SevenNet-0 (machine-learned potential) gives α-cobalt sulfate (-1.2% biaxial strain parallel to (100)) a V/N of 11 Å3/atom. Measurements on unstrained CoSO4 (Pnma) find a volume of 11.45 Å³/atom (diffraction).
r2SCAN predicts that Cu2FCl (P4/mmm) (at 2 GPa) has a V/N of 13 Å3/atom.
PET-OMat-S (machine-learned potential) predicts that Mg3Cu3As4 (P-43m) (+1% biaxial strain in the (001) plane) has a V/N of 20 Å3/atom.
PBEsol+SOC predicts that tetragonal Sc2Al2As3N (I4/mmm, no. 139) has a V/N of 17 Å3/atom.